First-principles data

crystal; space group; case; method; result; measured
CuPt-ordered InAlP2; -; (0001)-plane biaxial strain: -3.6%; PW91; computed band gap 0.9 eV; In0.5Al0.5P (zincblende random alloy, F-43m): smallest direct gap = 2.6 eV (film, low-temperature optical absorption)
H2SeO4; No. 19; -0.5% [010] uniaxial strain; r²SCAN+D3(BJ); mean electron effective mass 0.62 electron masses; -
BN; -; nanosheet; PBE; lowest optical phonon at the zone centre (negative if imaginary) 798.0 cm⁻¹; -
MoSSe; -; nanosheet; rSCAN; computed band gap 1.6 eV; -
matlockite-type SrFCl; No. 129; (001)-plane biaxial strain: -2.4%; PBEsol; volume 19 Å³ per atom; unstrained SrFCl (P4/nmm): volume = 19.74 Å³/atom (diffraction)
SiGe; P63/mmc; -; revPBE; "density of states within about 0.2 eV of the Fermi level 0.361 states/eV per atom; mean Fermi velocity 11.22 10⁵ m/s"; -
Pt6Ge2Si; No. 174; -; PET-OMat-S (machine-learned potential); formation energy -0.4 eV per atom; -
Al3PAs2; No. 44; -1.5% [010] uniaxial strain, lateral dimensions fixed; GFN1-xTB (tight binding); "energy relative to the unstrained cell 1.832 meV/atom; uniaxial stress, positive in tension -1.848 GPa"; -
ZrSiC2; No. 186; +2.4% (0001) biaxial strain, out-of-plane dimension fixed; PBE; mean electron effective mass 0.52 electron masses; -
MoAg; No. 65; (100)-plane biaxial strain: -2.4%; r2SCAN; "longest distance from Mo to its first shell of neighbours 3.038 Å; strain normal to the (100) plane 4.150 %"; -
HfV2WN2; No. 99; -; PET-OMat-S (machine-learned potential); volume 12 Å³ per atom; -
CdAlS2Cl; No. 10; at 3 gigapascals; LDA; hole mass (harmonic mean over directions) 0.863 m_e; -
Bi-IV; No. 64; -; PBEsol; "lattice constant a 11.23 Å; lattice constant b 6.613 Å; lattice constant c 6.621 Å; density 11.29 g/cm³; mean distance to the nearest neighbour 3.306 Å; shortest distance from Bi to its first shell of neighbours 3.250 Å"; "Bi (A7, R-3m): density = 9.8 g/cm³ (293 K); Bi (Cmce): a = 4.53, c = 4.87 Å (film, 1 layer, 295 K, STM, on the paper's own axes)"
Ga2TeSe; No. 160; (0001)-plane biaxial strain: -1%; PBE+D3(BJ); "energy relative to the unstrained cell 1.751 meV/atom; mean in-plane stress, positive in tension -0.958 GPa"; -
GaAlO3; No. 146; (0001)-plane biaxial strain: +2%; HSE06@PBE; computed smallest direct gap 5.346 eV; GaAlO3 (alloy, R-3c): band gap = 6.45 eV (film, XPS energy-loss onset)
InGaAl2P4; No. 160; (10-10)-plane biaxial strain: -0.75%; GFN1-xTB (tight binding); volume 23 Å³ per atom; -